[r2SCAN+D4] tetragonal Li2RbPS4 [I-42m, tetragonal]: formation energy = -1.17 eV atom⁻¹
[vdW-DF-cx] La2Y2PSbBi2 [P2/m] (remark: doubtful: it includes the strain energy of another functional's geometry): formation energy = -1.18 eV atom⁻¹
[r²SCAN] tetragonal BaRh2B2 [I4/mmm, tetragonal]: formation energy = -0.58 eV atom⁻¹
[PET-OMAD-S (machine-learned potential)] hexagonal Ti6AgTe2 [P-62m, hexagonal]: formation energy = -0.32 eV atom⁻¹
[PBEsol] GaB2AlN3As [Pm]: formation energy = -0.43 eV atom⁻¹
[optPBE-vdW] rhombohedral Hg2Zn2SSe3 [R3m, rhombohedral]: formation energy = -0.40 eV atom⁻¹
[PET-OMAD-S (machine-learned potential)] hexagonal Hf2N2Se [P63/mmc, hexagonal]: formation energy = -1.80 eV atom⁻¹
[HSE06] rhombohedral ordered Ga0.5Al0.5Bi [R3m, rhombohedral]: formation energy = -0.03 eV atom⁻¹
[HSE06] orthorhombic BaCu2InS4 [I222, orthorhombic]: formation energy = -0.88 eV atom⁻¹
[vdW-DF-cx] rhombohedral ZnZrO3 [R-3, rhombohedral] (remark: doubtful: it includes the strain energy of another functional's geometry): formation energy = -2.86 eV atom⁻¹
[MACE-MPA-0 (machine-learned potential)] tetragonal Ni2CuAl [I4/mmm, tetragonal]: formation energy = -0.38 eV atom⁻¹ [experiment: Ni2CuAl (alloy, Pm-3m): formation enthalpy -155.6 kJ/mol (high-temperature direct reaction calorimetry)]
[MS1] tetragonal Fe2Co3 [I4/mmm, tetragonal] (remark: doubtful: it includes the strain energy of another functional's geometry): formation energy = -0.25 eV atom⁻¹
[r2SCAN-L] AlSe [R3m] (remark: doubtful: it includes the strain energy of another functional's geometry): formation energy = -0.82 eV atom⁻¹
[PET-OMAD-S (machine-learned potential)] Nb3Ru [Immm]: formation energy = -0.17 eV atom⁻¹
[PBEsol] tetragonal MgBeZn2O4 [I-42m, tetragonal]: formation energy = -2.06 eV atom⁻¹
[r²SCAN] tetragonal CaZnCuGe2 [I-4m2, tetragonal]: formation energy = -0.42 eV atom⁻¹